graphite (carbon) (#194)
functional: rev-vdW-DF2
cell volume per atom: 8.7 Å^3/atom
observed: volume = 8.82 Å³/atom (diffraction)

CdP2 (I4122)
functional: PET-OMAD-S (machine-learned potential)
cell volume per atom: 21.8 Å^3/atom
observed: CdP2 (Pna21): volume = 23.07 Å³/atom (diffraction)

Rb2SeBr3Cl3 (#166)
functional: r2SCAN+D3(BJ)
cell volume per atom: 29.9 Å^3/atom

Co3Fe (#47)
functional: PBEsol
cell volume per atom: 10.6 Å^3/atom

InSc2YN4 (#119)
functional: PET-OMAD-S (machine-learned potential)
cell volume per atom: 12.3 Å^3/atom

Ga2Al2CdMgO8 (#44)
functional: PBEsol
cell volume per atom: 10.5 Å^3/atom

GaSrGe (#187)
functional: r2SCAN
cell volume per atom: 24.8 Å^3/atom

Cd2HgS2Se (#156)
functional: PBEsol
cell volume per atom: 26.0 Å^3/atom